Calculated properties

crystal & symmetry & case & observed & theory & remark & result \\
\hline
YScPdPt & Amm2, No. 38 & lattice fixed to that of YScPdCu & - & r2SCAN & - & N(E) within ~0.2 eV of EF 0.670 states/eV per atom; mean magnitude of the group velocity on the Fermi surface 4.310 10⁵ m/s; direction-averaged ωp 4.335 eV; ρ × λ (directional average) 13.14 10⁻¹⁶ Ω m² \\
Ga2AlP2As & P-3m1, No. 164 & pressure: 4.5 GPa & - & PBEsol & - & atomic volume 16.3 Å³ per atom \\
Ga3Al5As4Sb4 & R3m, No. 160 & - & - & PBEsol & - & lowest zone-center optical phonon frequency (negative if imaginary) 26.02 1/cm; κl,avg (300 K) 17.33 W/m·K; in-plane (⊥ c) lattice thermal conductivity at 300 K 19.87 W/m·K; κL,c(300 K) 12.25 W/m·K; directionally averaged lattice thermal conductivity at 300 K without isotope scattering 17.55 W/m·K \\
BaRh2As2 & I4/mmm, No. 139 & lattice fixed to that of BaRh2P2 & - & HISS & - & calculated Eg 0.00 eV \\
Ba2Al4Si3Sn & P-4m2, No. 115 & - & - & SG4 & - & atomic volume 22.4 Å³ per atom \\
AlIn3NP3 & Cm, No. 8 & - & - & vdW-DF-cx & doubtful: it includes the strain energy of another functional's geometry & energy of mixing ΔE_mix (reference states: In4NP3 and Al4NP3, both in space group Cm) -29.72 meV/atom \\
BaCaPd2Al4 & Amm2 & - & - & HSE06 & - & N(E) within ~0.2 eV of EF 0.324 states/eV per atom; shear modulus (VRH average) 32.94 GPa; aggregate Young's modulus Y (VRH) 81.43 GPa; Poisson's ratio (Hill) 0.236; polycrystalline longitudinal sound velocity 4.557 km s⁻¹; polycrystalline transverse sound velocity 2.678 km s⁻¹ \\
Ga5PAsSb3 & R3m, No. 160 & +1.5% [11-20] uniaxial strain & - & PBEsol & without LO-TO splitting & highest Γ-point phonon frequency 337 1/cm \\
SnSc2Se4 & R-3m & - & - & r2SCAN & - & calculated smallest valence-to-conduction band gap at the same k-point 1.392 eV \\
OsTlOCl4 & C2/m, No. 12 & +1% (100) biaxial strain & - & rVV10 & - & lowest zone-center optical phonon frequency (negative if imaginary) 37.63 1/cm \\
Sr4AuGa & P4/mmm & - & - & MACE-MPA-0 (machine-learned potential) & - & atomic volume 37.3 Å³ per atom \\
Cu4MnSe4 & I-42m & at 4 GPa & - & PET-OMat-S (machine-learned potential) & without LO-TO splitting & highest Γ-point phonon frequency 254 1/cm \\
AgSb2 & P-3m1, No. 164 & lattice fixed to that of CdSb2 & - & HSE06 & - & N(E) within ~0.2 eV of EF 0.433 states/eV per atom; mean magnitude of the group velocity on the Fermi surface 8.025 10⁵ m/s \\
ZrSi5C6 & R3 & - & - & GFN1-xTB (tight binding) & - & average electron effective mass 4.02 mₑ \\
ordered WGe0.5Si1.5 & P4mm, No. 99 & - & - & r2SCAN & - & N(E) within ~0.2 eV of EF 0.084 states/eV per atom; direction-averaged ωp 2.662 eV; ab-plane unscreened plasma frequency 2.541 eV; c-axis Drude plasma frequency 2.888 eV; ρ × λ (directional average) 51.45 10⁻¹⁶ Ω m²; in-plane ρ0 × λ (⊥ c) 55.94 10⁻¹⁶ Ω m² \\
CuAu-ordered InCuS2 & P-4m2, No. 115 & - & InCuS2 (roquesite, I-42d): Debye temperature = 273 K (extrapolated to 0 K) & HSE06 & - & polycrystalline transverse sound velocity 2.427 km s⁻¹; Debye temperature from elastic wave velocities 291.0 K \\
BaAuSi2P3 & P21/m, No. 11 & - & - & SevenNet-0 (machine-learned potential) & - & atomic volume 24.6 Å³ per atom \\
TiPtCuIn & F-43m, No. 216 & - & - & PET-OMat-S (machine-learned potential) & - & formation energy from the elements -0.47 eV/atom \\
YGaN2 & I-42d, No. 122 & - & - & PBEsol & without LO-TO splitting & highest Γ-point phonon frequency 635 1/cm \\
BaNb2O6 & Pbam, No. 55 & - & BaNb2O6 (C2221): band gap = 3.84 eV (powder, diffuse reflectance) & PBEsol & - & calculated Eg 2.62 eV \\
AgAlTe2 & I-42d & +0.8% uniaxial strain along [110] & unstrained AgAlTe2 (I-42d): volume = 29.31 Å³/atom (diffraction) & PET-OMAD-S (machine-learned potential) & - & atomic volume 30.1 Å³ per atom \\
Ta3Pd2 & I4/mmm, No. 139 & -1% (001) biaxial strain & - & HSE06 & - & atomic volume 16.6 Å³ per atom \\
Co4Ni & Immm, No. 71 & +1.2% (100) biaxial strain & - & MEAM (force field) & - & lowest zone-center optical phonon frequency (negative if imaginary) 124.1 1/cm \\
CrB-type NbB & - & +3% (010) biaxial strain & - & HSE06 & - & lowest zone-center optical phonon frequency (negative if imaginary) 194.8 1/cm \\